First-principles data

When rhombohedral nickel cobalt germanide NiCo4Ge2 (R-3m, #166) (-0.75% biaxial strain in the (0001) plane) is calculated with GGA-PBEsol, the net magnetization is 0.27 μB/atom.
We ran r²SCAN on tetragonal Fe3CoPd2Ni6 intermetallic (P4mm, #99) and found that its net magnetization is 1.35 μB/atom.
Measurements on NaCrSe2 (R-3m) find a saturation moment per atom of 0.75 μB (single crystal, in a saturating field, 2 K, SQUID magnetometry). When rhombohedral sodium chromium selenide NaCrSe2 (R-3m, #166) is calculated with PBEsol+SOC, the net magnetization is 0.75 μB/atom.
When infinite-layer nickelate GdNiO2 (at 12 GPa) is calculated with r2SCAN+SOC, the net magnetization is 1.97 μB/atom.
When NbCrIr6 (P4/mmm) is calculated with r²SCAN, the net magnetization is 0.21 μB/atom.
We ran LDA on cubic chromium germanide Cr3Ge (Fm-3m, #225) (-0.5% biaxial strain in the (111) plane) and found that its net magnetization is 0.00 μB/atom.
We ran r²SCAN on orthorhombic CoAg5 intermetallic (Cmmm, #65) (remark: not the ground state) and found that its net magnetization is 0.32 μB/atom.
We ran HSE on NiCo2Ir2ZnGa2 (P4mm) and found that its net magnetization is 0.48 μB/atom.